Calculated properties

Mg$_{3}$V$_{2}$O$_{8}$ [R$\bar{3}$m, no. 166]
functional: HSE06
volume: 11.1 Å³ per atom

Al2Ge2O7 [P21/c]
functional: r²SCAN
volume: 11.4 Å³ per atom
lab value: Al2Ge2O7 (C2/c): volume 11.39 Å³/atom (diffraction)

Sc$_{3}$Ru$_{2}$Al [P4/mmm, no. 123]
functional: PET-OMAD-S (machine-learned potential)
volume: 16.9 Å³ per atom

ordered Cd$_{0.25}$Hg$_{0.5}$Zn$_{0.25}$S [I$\bar{4}$2m, no. 121]
functional: Stillinger-Weber (force field)
volume: 23.7 Å³ per atom

filled skutterudite YRu$_{4}$P$_{12}$
functional: GGA-PBEsol
volume: 15.1 Å³ per atom

NiAl$_{2}$ [Fm$\bar{3}$m, no. 225]
functional: rSCAN
volume: 14.8 Å³ per atom

ordered Cd$_{0.5}$Zn$_{0.5}$PbAs$_{2}$ [I$\bar{4}$, no. 82]
functional: r²SCAN
volume: 28.3 Å³ per atom

CdGeN$_{2}$ [I$\bar{4}$2d, no. 122]
functional: HSE06
volume: 13.0 Å³ per atom

Ba4MgIn [P4/mmm]
functional: GGA-PBEsol
volume: 45.1 Å³ per atom

TiCo$_{8}$ [I4/mmm, no. 139]
functional: GGA-PBEsol
volume: 10.7 Å³ per atom

ScMnSi [P4/nmm, no. 129]
functional: MACE-MPA-0 (machine-learned potential)
volume: 16.1 Å³ per atom

Hf4ZnAlN2 [P-6m2]
functional: r²SCAN
volume: 15.6 Å³ per atom

TiSiNbGe3 [C2]
functional: r²SCAN
volume: 15.6 Å³ per atom

V9Ir [C2/m]
functional: r²SCAN
volume: 13.2 Å³ per atom

WPt$_{4}$ [I4/m, no. 87]
functional: PET-MAD-S 1.6 (machine-learned potential)
volume: 15.2 Å³ per atom

ordered Cd$_{0.25}$Zn$_{0.5}$Hg$_{0.25}$Te [I$\bar{4}$, no. 82]
functional: HSE06
volume: 32.0 Å³ per atom